First-principles data

Co2TiSi (Fm-3m), (331) surface
functional: r²SCAN
surface energy: 2.66 J/m²

cubic AlNiAc (P2₁3)
functional: r²SCAN
density: 7.40 g/cm³
energy above competing phases: -9 meV/atom
cohesive energy: 4.39 eV/atom
states at Fermi level: 0.26 per eV per atom

tetragonal Y₅SbTe₄ (I4/mmm)
functional: r²SCAN
magnetic moment: 0.00 μB per atom

monoclinic zinc molybdenum oxide (P2/c)
functional: r²SCAN+U+rVV10
formation energy: -1.90 eV per atom
observed: ZnMoO4 (P-1): formation enthalpy = -1139.7 kJ/mol

triclinic Ga₇RuB₈F₃₂ (P1)
functional: r²SCAN
volume: 14.6 Å³ per atom

K2CuTaO4 (P4/mmm)
functional: r²SCAN
shear modulus: 54 GPa
Young's modulus: 142 GPa

monoclinic Ga₇BN₈ (Cm)
functional: HSE
calculated band gap with spin-orbit coupling: 3.41 eV
density: 5.99 g/cm³
energy above competing phases: 141 meV/atom

LiSb2Te4 (R-3m)
functional: r²SCAN+D4
bulk modulus: 31 GPa

cubic InBa₃N (Pm3̄m)
functional: r²SCAN
formation energy: -0.52 eV per atom

CaMo2O7 (P21), P on Mo's site
functional: r²SCAN, against HSE06's band edges
defect's donor level, below the conduction-band bottom: 3.95 eV
defect's acceptor level, above the valence-band top: 1.50 eV
defect's deepest level, from the nearer band edge: 1.50 eV

trigonal Li₂PoBr₆ (P3̄1m)
functional: the RPA on parting layers (on PBEsol's orbitals, with r²SCAN+rVV10's spacing and relaxation)
exfoliation energy by the RPA: 10.2 meV/Å²

trigonal calcium magnesium nitride (P3̄m1)
functional: the study of doping limits (r²SCAN, against HSE06's band edges)
p-type doping limit above the valence-band top: 0.20 eV
n-type doping limit below the conduction-band bottom: 0.33 eV
lower doping limit: 0.20 eV

CrZr7(P2O7)8 (P-1)
functional: GGA-PBEsol
volume: 14.5 Å³ per atom

monoclinic Zn₈Ge₈Sb₁₅Se (C2)
functional: HSEsol
formation energy: -0.04 eV per atom

tetragonal Ru₅Ta₃B₂ (P4/mbm), Cᵢ center
functional: r²SCAN
binding energy of one added C atom: -1.81 eV
volume that one added C atom takes up: 8.2 Å³
change of the cell's net moment with one C atom added: 0.00 μB

triclinic Ti₉ScN₉ (P1̄)
functional: r²SCAN
formation energy: -1.91 eV per atom

BaBiO3 (R3)
functional: HSE
calculated band gap: 2.75 eV

rhombohedral HfCaN₂ (R3̄m)
functional: derived from a search for surface states (r²SCAN)
share of the crystal's semilocal gap that the face keeps: 93 %

trigonal Mg₂EuAs₂ (P3̄m1)
functional: r²SCAN
formation energy: -1.15 eV per atom

cubic Ga₃Co₄Ge (Im3̄m), (110) facet, slab: large
functional: r²SCAN
adsorption energy of O by r2SCAN: -0.113 eV

monoclinic Al₂GaN₃ (Cm)
functional: HSE
calculated least direct gap: 4.68 eV
calculated band gap with spin-orbit coupling: 4.68 eV
observed: Al2GaN3 (alloy, P63mc): band gap = 4.87 eV (film, optical transmittance and reflectance)

Fe₂W Laves phase
functional: r²SCAN
magnetic moment: 1.73 μB per atom

rhombohedral barium hypomanganate (R3̄m), start: r²SCAN
functional: spin-polarised G0W0 from r²SCAN (with PBEsol+U's spin-orbit coupling added)
band gap by G0W0 from r2SCAN with spin-orbit coupling: 3.52 eV
splitting of the conduction edge between the spins by G0W0 from r2SCAN with spin-orbit coupling: 0.00 eV
margin from the conduction edge up to the lowest empty d level by G0W0 from r2SCAN with spin-orbit coupling: 0.00 eV

AlGeO3 (P-31m)
functional: HSE
calculated band gap: 4.99 eV

lithium niobite (LiNbO₂), (112̄0) facet, atoms: as cut
functional: band alignment in G0W0 (on r²SCAN's bands)
ionisation energy by G0W0: 3.98 eV
electron affinity by G0W0: 1.52 eV

monoclinic V₂ScO₆ (C2/m), (100) facet, on: cation
functional: r²SCAN+U
adsorption energy of H2O on a metal or metalloid ion: -1.09 eV
adsorption energy of NH3 on a metal or metalloid ion: -1.27 eV
adsorption energy of H2O on a metal or metalloid ion less that of NH3: 0.19 eV

tetragonal V₅Ge₃ (I4/mcm), (211) facet
functional: r²SCAN+rVV10
work function: 4.58 eV

liberite (lithium beryllium silicate)
functional: DD-r²SCANH
excess of the least direct gap over the band gap by DD-r2SCANH: 0.30 eV

tetragonal CoSr₂Ge₂O₇ (P4̄2₁m)
functional: r²SCAN+U
density: 4.57 g/cm³
energy above competing phases: -13 meV/atom

tetragonal ZnLa₂BaO₅ (I4/mcm)
functional: r²SCAN
shear modulus: 59 GPa
Young's modulus: 152 GPa

orthorhombic gallium(II) oxide (Imm2)
functional: HSE
calculated band gap: 2.81 eV

tetragonal Sn₃Pb (P4̄m2)
functional: r²SCAN+rVV10
remark: with most of the surface rearranged
elongation of the equilibrium shape: 1
flatness of the equilibrium shape: 1.04
share of the equilibrium shape on its main form of face: 26 %
mean surface energy of the equilibrium shape: 0.64 J/m²
formation energy of a 5 nm particle: 0.266 eV per atom
sphericity of the equilibrium shape: 0.97